DFT results

CaSiF6 in Fm-3m
functional: r2SCAN+D4
minimum optical phonon frequency ω_min at the Γ point (imaginary modes negative): -41.38 cm^-1
direction-averaged optical dielectric constant: 1.787
n_avg (long-wavelength limit, mean over directions): 1.337
optical birefringence (extraordinary minus ordinary): 0.000

thortveitite-type Sc2Si2O7
functional: PET-MAD-S 1.6 (machine-learned potential)
Tr(κL)/3 at 300 K: 9.710 W m-1 K-1
isotopically pure lattice thermal conductivity κ_pure at 300 K, averaged over x, y and z: 9.724 W m-1 K-1
lab value: thermal conductivity 9.3 W/(m K) (polycrystal, 295 K, steady-state thermoreflectance)

Na7NbO6 in R3
functional: hybrid DFT (HSE06)
calculated direct band gap: 4.503 eV

ZrFeRhGa in F-43m, -0.75% biaxial strain in the (001) plane
functional: DFT (r2SCAN)
ρ_calc: 9.200 g/cm3
mean nearest-neighbour (NN) spacing: 2.656 Å
shortest bond length from Zr to its first coordination sphere: 2.656 Å
maximum first-shell Zr–neighbour separation r_max: 2.656 Å
out-of-plane strain normal to (001): 0.636 %

CuYSn in P63mc
functional: hybrid DFT (HSE06)
remark: without LO-TO splitting
highest optical phonon frequency at Γ: 197 cm^-1

Sn2CGe in P6_3mc, (10-10) plane strained biaxially by -3.6%
functional: DFT (r2SCAN)
near-Fermi-level density of states (DOS, window half-width ≈ 0.2 eV): 0.147 states/eV per atom
ΔE vs. the undeformed cell: 30.36 meV/atom
average in-plane stress (tensile positive): -6.381 GPa

Mg2ZnCu3 in R-3m
functional: hybrid DFT (HSE06)
calculated bandgap: 0.00 eV

ordered AlP0.6As0.4 in I-4m2
functional: PBEsol+D3(BJ)
remark: doubtful: it includes the strain energy of another functional's geometry
E_f: -0.45 eV per atom